{"formula": "2H-copper(I) aluminate", "xc": "TPSS", "computed energy gap [eV]": 2.00}
{"formula": "tetragonal K₄OI₂", "sg": "I4/mmm", "case": "under biaxial strain of +2% in the (100) plane", "xc": "HSE06@PBE", "computed energy gap [eV]": 2.64}
{"formula": "trigonal MgGeN₂ (magnesium germanium nitride)", "sg": "P3m1", "xc": "PW91+SOC", "computed energy gap [eV]": 0.23, "measured": "MgGeN2 (Pna21): band gap 4.28 eV (film, optical transmittance)"}
{"formula": "trigonal Ta₅NbC₆", "sg": "P3̄m1", "xc": "PBE", "computed energy gap [eV]": 0.00}
{"formula": "orthorhombic MgZnO₂", "sg": "Pmc2₁", "xc": "PBE0", "computed energy gap [eV]": 4.42, "measured": "MgZnO2 (alloy, P63mc): band gap 4.5 eV (film)"}
{"formula": "orthorhombic Ta₃CN₂", "sg": "Imm2", "xc": "PW91", "computed energy gap [eV]": 0.00}
{"formula": "tetragonal Al₅P₂As₃", "sg": "I4̄m2", "case": "-2% strain applied along the [100] axis", "xc": "PBEsol", "computed energy gap [eV]": 1.11}
{"formula": "cubic CoMo", "sg": "Pm3̄m", "case": "cell parameters taken from WMo", "xc": "PBEsol", "computed energy gap [eV]": 0.00}